Within r²SCAN+rVV10, t-HfO₂ is found to have an average volume per atom of 10.8 Å³/atom. Measurements on HfO2 (P21/c) find a volume of 11.53 Å³/atom (diffraction).

monoclinic InAl₃As₂P₂ (C2) was studied in GGA-PBEsol, where its average volume per atom equals 22.7 Å³/atom.

HfSnO4 (P-4m2) was studied in GGA-PBE, where its average volume per atom equals 11.7 Å³/atom.

Within PET-OMat-S (machine-learned potential), trigonal Zn₈S₅Se₃ (P3m1) is found to have an average volume per atom of 21.4 Å³/atom.

monoclinic Ta₅NbN₃ (Cm) (+2% biaxial strain in the (001) plane) was studied in GGA-PBE, where its average volume per atom equals 13.8 Å³/atom.

Within rigid-ion Morse (force field), orthorhombic SnGe₂SiO₈ (Imm2) is found to have an average volume per atom of 9.8 Å³/atom.

tetragonal CoPtCu (I4mm) was studied in MACE-MPA-0 (machine-learned potential), where its average volume per atom equals 13.1 Å³/atom.

triclinic CsKAs₂F₁₂ (P1̄) was studied in PET-MAD-S 1.6 (machine-learned potential), where its average volume per atom equals 15.3 Å³/atom.

Within GGA-PBEsol, FeCoB (Cm) is found to have an average volume per atom of 8.5 Å³/atom.

monoclinic VCl₂ (C2/m) was studied in LDA, where its average volume per atom equals 18.4 Å³/atom.

tetragonal Sr₂TiNbSe₆ (P4/mmm) was studied in SevenNet-l3i5 (machine-learned potential), where its average volume per atom equals 26.4 Å³/atom.

Pb2HfNbO6 (P4/mmm) was studied in LDA, where its average volume per atom equals 13.2 Å³/atom.

tetragonal Ru₂ZrN₃ (I4/mmm) was studied in revTPSS, where its average volume per atom equals 10.5 Å³/atom.

Within GGA-PBE, orthorhombic MnFe₂ (Fmmm) is found to have an average volume per atom of 11.2 Å³/atom.

tetragonal Sc₂PbZrO₆ (P4/mmm) was studied in SevenNet-0 (machine-learned potential), where its average volume per atom equals 13.0 Å³/atom.

hexagonal Fe₇Ni (P6̄m2) (-2% uniaxial strain along [0001]) was studied in GGA-PBEsol, where its average volume per atom equals 9.8 Å³/atom.

Within GGA-PBEsol, θ-CuGa2 (P4/mmm) (-0.75% biaxial strain in the (001) plane) is found to have an average volume per atom of 14.9 Å³/atom. Experimentally, unstrained CuGa2 (P4/mmm) has a volume of 15.59 Å³/atom (diffraction).

Within PET-OMat-S (machine-learned potential), Sn6Bi3I2Cl (C2/m) (at 0.5 GPa) is found to have an average volume per atom of 34.3 Å³/atom.

1T-PtSe₂ was studied in LDA, where its average volume per atom equals 19.5 Å³/atom. In the lab, PtSe2 (P-3m1) shows a volume of 20.18 Å³/atom (diffraction).

Within PET-OMAD-S (machine-learned potential), GeO2 (P3221) (at 9 GPa) is found to have an average volume per atom of 11.4 Å³/atom. Measurements on GeO2 (P3221) at ambient pressure find a volume of 13.53 Å³/atom (diffraction).

Within rev-vdW-DF2, monoclinic Sn₂Ge₂SeSTe₂ (Pm) (+3% biaxial strain in the (001) plane) is found to have an average volume per atom of 28.4 Å³/atom.

Within vdW-DF, gamma-AlH₃ (-1% uniaxial strain along [100]) is found to have an average volume per atom of 10.1 Å³/atom. When unstrained AlH3 (Pnnm) is measured, the volume is 9.52 Å³/atom (293 K, diffraction).

Within LDA, tetragonal TiTaAl₆ (P4/mmm) (+1% biaxial strain in the (001) plane) is found to have an average volume per atom of 15.5 Å³/atom.

rhombohedral Y₂O₃ (R3̄c) was studied in SevenNet-l3i5+D3(BJ) (machine-learned potential), where its average volume per atom equals 14.7 Å³/atom. In the lab, Y2O3 (Ia-3) shows a volume of 14.90 Å³/atom (295 K, diffraction).